Calculated properties

Sc4AlGaN6 in C2/m by PBE → theoretical Eg (direct) 0.981 eV
ZnCdSeS in No. 25 by GW (G0W0@PBE) → theoretical Eg (direct) 1.620 eV; vs lab value: Cd0.5Zn0.5S0.5Se0.5 (wurtzite, P63mc): band gap 2.43 eV (film, 300 K, optical transmission)
potassium silver antimonide (K2AgSb) in No. 63 by WC → theoretical Eg (direct) 1.338 eV
Cs4SnS4 in P-43m, +0.75% uniaxial strain along [110] by PBE → theoretical Eg (direct) 2.160 eV
Cd3MgS2Se2 in No. 8 by HSE06@PBE → theoretical Eg (direct) 1.900 eV
SnZn2GeO6 in No. 146 by optB88-vdW → theoretical Eg (direct) 1.778 eV
MgB2C2 in No. 164 by GW (G0W0@PBEsol) → theoretical Eg (direct) 3.743 eV
LiNO3 in No. 167, uniaxial strain ε = +1.5% along [11-20] by HSE06@PBE → theoretical Eg (direct) 5.555 eV